First-principles data

* ScNbMoGa [Cmm2, #35]: DFT (PBEsol) (remark: doubtful: it relaxed to a cell whose proportions differ from the given one's by over 8%) density of states within about 0.4 eV of the Fermi energy 0.708 states/eV per atom, Γ-point frequency of the computational cell's topmost phonon branch 270.4 cm⁻¹
* Ti10CdIn [C2/m, #12]: DFT (PBEsol) density of states within about 0.4 eV of the Fermi energy 1.324 states/eV per atom, G_Hill 43.82 GPa, Hill Young's modulus E_H 116.7 GPa, Γ-point frequency of the computational cell's topmost phonon branch 256.4 cm⁻¹, E_mix (ref. Ti5In and Ti5Cd, both Cmmm) -2.339 meV/atom, Poisson's ratio (Voigt–Reuss–Hill average) 0.331
* Sr2PdPtBi2 [Pc, #7]: r2SCAN+D3(BJ)-ATM density of states within about 0.4 eV of the Fermi energy 0.411 states/eV per atom
* Eu2PdPtGe6 [Amm2, #38]: HSEsol density of states within about 0.4 eV of the Fermi energy 0.283 states/eV per atom, spin polarization near E_F 2.74 %, largest local spin magnetic moment μ_spin 6.944 μ_B
* Ag4AuSn [C2, #5]: r2SCAN+SOC density of states within about 0.4 eV of the Fermi energy 0.254 states/eV per atom
* Ca4Ir2Pt2C3N [Fmmm, #69]: SG4 density of states within about 0.4 eV of the Fermi energy 0.426 states/eV per atom
* Mo6AlGe [Pm-3]: HSE06 hybrid DFT density of states within about 0.4 eV of the Fermi energy 0.424 states/eV per atom, G_Hill 140.7 GPa, Hill Young's modulus E_H 356.8 GPa, Γ-point frequency of the computational cell's topmost phonon branch 357.7 cm⁻¹, E_mix (ref. Mo3Ge and Mo3Al, both Pm-3n) -11.88 meV/atom, Poisson's ratio (Voigt–Reuss–Hill average) 0.268
* W3VSe4Te4 [Pmm2]: HSE06 hybrid DFT density of states within about 0.4 eV of the Fermi energy 0.176 states/eV per atom
* CoCuSn2 [P-3m1, #164]: HISS density of states within about 0.4 eV of the Fermi energy 0.398 states/eV per atom
* Mo2Ru2CoIrSi6 [Fmm2, #42]: HSE06 hybrid DFT density of states within about 0.4 eV of the Fermi energy 0.328 states/eV per atom, Γ-point frequency of the computational cell's topmost phonon branch 397.5 cm⁻¹
* Fe4GaZn [P-1, #2]: optB88-vdW density of states within about 0.4 eV of the Fermi energy 0.528 states/eV per atom, spin polarization near E_F 0.77 %, largest local spin magnetic moment μ_spin 2.250 μ_B
* Hf4S7Te [Pm, #6]: DFT-LDA density of states within about 0.4 eV of the Fermi energy 0.156 states/eV per atom
* TiNi2Pt2 [C2/m, #12]: optPBE-vdW density of states within about 0.4 eV of the Fermi energy 1.268 states/eV per atom, E_mix (ref. TiNi4 and TiPt4, both I4/m) -65.82 meV/atom
* Zr4PtAu [P4/mmm, #123]: r2SCAN meta-GGA density of states within about 0.4 eV of the Fermi energy 0.602 states/eV per atom, Γ-point frequency of the computational cell's topmost phonon branch 233.7 cm⁻¹
* Ca2Rh3Ni2B4 [Fmmm, #69]: DFT (PBEsol) density of states within about 0.4 eV of the Fermi energy 0.309 states/eV per atom, G_Hill 81.50 GPa, Hill Young's modulus E_H 209.9 GPa, Poisson's ratio (Voigt–Reuss–Hill average) 0.288, polycrystalline longitudinal elastic wave velocity v_l 6.444 km s⁻¹, aggregate shear-wave velocity V_S 3.517 km s⁻¹
* TaNbGaB [Cm, #8]: MS-PBEl density of states within about 0.4 eV of the Fermi energy 0.333 states/eV per atom
* TaB2 [P63/mmc, #194]: HSE06 hybrid DFT density of states within about 0.4 eV of the Fermi energy 0.082 states/eV per atom, G_Hill 256.5 GPa, Hill Young's modulus E_H 599.9 GPa, C11 606.9 GPa, C12 134.8 GPa, C13 136.1 GPa [lab value: TaB2 (P6/mmm): shear modulus 228 GPa (powder), Young's modulus 551 GPa]
* Ti2Fe3S4 [Cm]: DFT-LDA density of states within about 0.4 eV of the Fermi energy 0.892 states/eV per atom, spin polarization near E_F -36.55 %, largest local spin magnetic moment μ_spin 2.297 μ_B
* ZrTa2AlC2 [P63mc, #186]: DFT-LDA density of states within about 0.4 eV of the Fermi energy 0.305 states/eV per atom
* CoAl2Cu [P4/mmm, #123]: DFT (PBEsol) density of states within about 0.4 eV of the Fermi energy 0.413 states/eV per atom, spin polarization near E_F 1.27 %, Γ-point frequency of the computational cell's topmost phonon branch 368.0 cm⁻¹, largest local spin magnetic moment μ_spin 0.393 μ_B
* Ni4AlGe3 [Im-3m, #229]: HSE06 hybrid DFT density of states within about 0.4 eV of the Fermi energy 0.252 states/eV per atom, Γ-point frequency of the computational cell's topmost phonon branch 288.0 cm⁻¹, E_mix (ref. NiAl and NiGe, both Pm-3m) -19.76 meV/atom
* Sr2CuPdAl6 [Amm2]: AM05 density of states within about 0.4 eV of the Fermi energy 0.417 states/eV per atom, E_mix (ref. SrPdAl3 and SrCuAl3, both I4mm) -1.134 meV/atom
* Ta5Pt [P2/m, #10]: r2SCAN meta-GGA density of states within about 0.4 eV of the Fermi energy 0.787 states/eV per atom
* Ti6HfAl [P-6m2, #187]: DFT-LDA density of states within about 0.4 eV of the Fermi energy 1.094 states/eV per atom
* Zr3Ir6Fe2Co [C2/m, #12]: PBEsol+SOC density of states within about 0.4 eV of the Fermi energy 0.987 states/eV per atom, largest local spin magnetic moment μ_spin 1.969 μ_B, maximum absolute site-resolved orbital moment m_orb 0.120 μ_B
* MnRu2Ga [R-3m]: rev-vdW-DF2 density of states within about 0.4 eV of the Fermi energy 0.470 states/eV per atom, largest local spin magnetic moment μ_spin 2.451 μ_B
* CdHg3Sb4As4 [R3m]: DFT (PBEsol) density of states within about 0.4 eV of the Fermi energy 0.360 states/eV per atom, Γ-point frequency of the computational cell's topmost phonon branch 178.8 cm⁻¹, E_mix (ref. HgSbAs and CdSbAs, both R3m) 3.487 meV/atom
* CMo2 [P-3m1, #164]: HSE06 hybrid DFT density of states within about 0.4 eV of the Fermi energy 0.406 states/eV per atom, Γ-point frequency of the computational cell's topmost phonon branch 674.4 cm⁻¹
* Al2ZrN2 [C2/m, #12]: rVV10 density of states within about 0.4 eV of the Fermi energy 0.264 states/eV per atom
* PtAg3 [Pm-3m, #221]: HSE12 density of states within about 0.4 eV of the Fermi energy 0.209 states/eV per atom
* Cr2GaC [C2/m, #12]: rev-vdW-DF2 density of states within about 0.4 eV of the Fermi energy 0.930 states/eV per atom, spin polarization near E_F 3.02 %, largest local spin magnetic moment μ_spin 0.767 μ_B
* CaCd2GaAl [C2, #5]: DFT-LDA density of states within about 0.4 eV of the Fermi energy 0.339 states/eV per atom